Computed values

compound	symmetry	system	theory	volume [Å^3/atom]	lab value
CdBe3S2Se2	P3m1	at 8 GPa	PBE	16.7	-
MoNbAl₄	P2	-	CHGNet 0.3.0 (machine-learned potential)	15.9	-
TaOS	Pmn2₁	at 6 GPa	PET-OMat-S (machine-learned potential)	15.0	-
Lu₂GaYO₆	P-6m2	-	MACE-MPA-0+D3(BJ) (machine-learned potential)	13.4	-
CoNiSi₄	C2/m	+1.5% uniaxial strain along [001]	GFN1-xTB (tight binding)	14.2	-
metacinnabar (HgS)	-	-	PET-OMat-S (machine-learned potential)	27.0	volume 25.05 Å³/atom (diffraction)
Heusler FeCo₂In	-	+1% uniaxial strain along [111]	PET-OMat-S (machine-learned potential)	13.4	unstrained FeCo2In (Fm-3m): volume 11.67 Å³/atom (diffraction)
In₂Ga₂AsSb₃	Cm	+0.5% biaxial strain in the (001) plane	PBEsol	30.1	-